First-principles data

We ran HSE06 on BaVNiP2 [I-4m2] (+0.8% biaxial strain in the (110) plane) and found that its D(E) averaged from about 0.2 eV below to about 0.2 eV above EF is 0.170 states/eV per atom, its electron spin polarization in an energy window around EF is 52.19 % and its maximum atom-resolved spin moment is 1.631 μB. We ran PBEsol+U on AgZnPO4 [I-4] (+1.6% biaxial strain in the (001) plane, other dimensions held) (remark: without LO-TO splitting) and found that its ω_max(Γ) is 978 1/cm. When ZrMo3S5Te3 [P3m1] is calculated with LDA, the magnetic moment per atom is 0.0 μ_B/atom. We ran r²SCAN on BeCu2Cl4 [I-42m] and found that its electron effective mass is 0.38 m0. We ran PBEsol on Zr2SiP3 [P-4m2] and found that its K0 is 139 GPa. We ran HSE06 on BaAu2P4 [Fddd] and found that its calculated Eg (direct) is 1.156 eV. When FeAl [Imma] (at 4 GPa) is calculated with AM05 (remark: doubtful), the atomic volume is 12 A^3/atom. In experiments on FeAl (Pm-3m) at ambient pressure, the volume is 12.32 Å³/atom (diffraction). When Ag2ZnGeTe4 [I-4] is calculated with HSE06, the calculated electronic band gap is 0.9 eV. When Ta5Co [C2/m] is calculated with LDA, the D(E) averaged from about 0.2 eV below to about 0.2 eV above EF is 0.764 states/eV per atom. When Mo2Cr3Fe [R-3m] (at 4 GPa) is calculated with HSE06, the atomic volume is 12 A^3/atom. When Rb2PdSeS [C2/m] is calculated with r²SCAN, the atomic volume is 28 A^3/atom. We ran r²SCAN on Mn4ZnSSeTe3 [Cm] (remark: not the ground state) and found that its magnetic moment per atom is 2.0 μ_B/atom. When FeB [Cmcm] (+4.5% shear strain between [100] and [001]) is calculated with CHGNet 0.3.0 (machine-learned potential), the strain energy Es is 2.882 meV/atom and the shearing stress (τ) is 2.980 GPa. When ZnTe [P6_3mc] is calculated with RS-DDH, the calculated Eg (direct) is 2.087 eV. As measured, ZnTe (F-43m) has a band gap of 2.39 eV (2 K). When TiCoIrAl [Pmmm] is calculated with HLE17, the magnetic moment per atom is 0.3 μ_B/atom. We ran LDA on Rb2Cd2H4ClF [I4/mmm] and found that its D(E) averaged from about 0.2 eV below to about 0.2 eV above EF is 0.078 states/eV per atom. We ran PBEsol+SOC on ZrCu2Hg [Fm-3m] and found that its atomic volume is 16 A^3/atom. When CaPd2Zn2 [I4/mmm] is calculated with PET-OMat-S (machine-learned potential), the elastic stiffness c44 is 20.43 GPa, the Poisson's ratio (Voigt–Reuss–Hill average) is 0.397, the polycrystalline longitudinal sound velocity is 3.809 km/s, the transverse wave speed cT in a polycrystalline solid is 1.574 km/s and the Debye temperature (elastic) is 197.9 K. We ran HSE06 on Zn2HgAsI3 [Pm] (+1.6% biaxial strain in the (010) plane) (remark: without LO-TO splitting) and found that its ω_max(Γ) is 252 1/cm. We ran mBEEF on Ag8Al [I4/mmm] (+3% biaxial strain in the (110) plane, other dimensions held) and found that its D(E) averaged from about 0.2 eV below to about 0.2 eV above EF is 0.277 states/eV per atom. When MgS [F-43m] is calculated with HSE06, the calculated electronic band gap is 4.5 eV. When Li2SiSSe2 [Cmc2_1] is calculated with r²SCAN, the atomic volume is 22 A^3/atom. When Hf2Mo2CN2 [Imm2] is calculated with r²SCAN+SOC, the atomic volume is 12 A^3/atom. When Fe6InSi [P4/mmm] is calculated with PBEsol, the elastic stiffness c13 is 186.9 GPa, the elastic stiffness c33 is 196.9 GPa, the elastic stiffness c44 is 147.8 GPa, the maximum atom-resolved spin moment is 2.634 μB, the Poisson's ratio (Voigt–Reuss–Hill average) is 0.345 and the polycrystalline longitudinal sound velocity is 5.837 km/s.